Relaxed structures from a DFT study of Cr on Si's site in SiC (F-43m)

They can include metastable forms and reference structures, such as a clean host or a free molecule. Learned potentials proposed many of the starting structures, and made any amorphous part.

A periodic cell (C36CrSi35, charge -4), relaxed in DD-RSH-CAM:
72
Lattice="0 -4.3567 8.7134 8.7134 0 4.3567 -4.3567 8.7134 0" pbc="T T T"
C -1.093 3.259 1.086
C 1.17 1.162 1.163
Si 2.174 0.016 2.168
Si 0.024 2.172 2.165
Si -2.186 4.35 2.166
Si -0.007 6.538 2.172
C 1.087 -1.094 3.261
C -1.088 1.09 3.255
C 3.283 1.083 3.284
C 1.088 3.282 3.273
C -1.096 5.44 3.259
C 3.254 5.452 3.267
C 1.077 7.619 3.264
Si -0.007 0 4.337
Si 2.178 2.179 4.349
Si 6.53 2.175 4.329
Si 4.363 -0.002 4.362
Si -0.004 4.348 4.351
Si 4.344 4.371 4.35
Si -2.191 6.53 4.351
Si 2.165 6.54 4.378
Cr 4.359 8.698 4.356
C 3.262 -1.1 5.44
C 1.087 1.082 5.435
C 5.443 1.085 5.447
C -1.081 3.258 5.419
C 3.261 3.267 5.444
C -3.277 5.437 5.436
C 1.062 5.423 5.443
C 5.436 5.443 5.446
C 3.172 7.541 5.528
Si -0.032 -2.193 6.531
Si 2.169 -0.014 6.528
Si 6.533 -0.024 6.528
Si -0.01 2.167 6.524
Si 4.353 2.173 6.526
Si -2.193 4.327 6.528
Si 2.166 4.351 6.534
Si -0.011 6.524 6.534
Si 4.328 6.54 6.53
C -3.184 3.177 7.534
C 1.091 -1.108 7.615
C 5.417 -1.093 7.629
C -1.072 1.056 7.621
C 3.257 1.084 7.614
C 1.077 3.254 7.616
C 5.44 3.26 7.62
C -1.104 5.434 7.611
C 3.26 5.419 7.637
Si 2.174 -2.19 8.732
Si 6.519 -2.181 8.706
Si 0.005 -0.023 8.706
Si 4.349 -0.005 8.711
Si -2.183 2.174 8.687
Si 2.171 2.175 8.711
Si 6.536 2.171 8.705
Si 4.344 4.343 8.72
Si -0.024 4.352 8.699
C 5.413 -3.277 9.775
C 3.272 -1.072 9.798
C 7.619 -1.079 9.774
C 1.083 1.081 9.798
C 5.44 1.072 9.775
C -1.094 3.257 9.796
C 3.255 3.255 9.802
Si 4.349 -2.176 10.885
Si 2.18 0.001 10.891
Si 6.529 -0.005 10.881
Si 4.371 2.179 10.889
Si 2.168 4.374 10.89
C 7.531 -3.194 11.893
C 5.423 -1.067 11.978
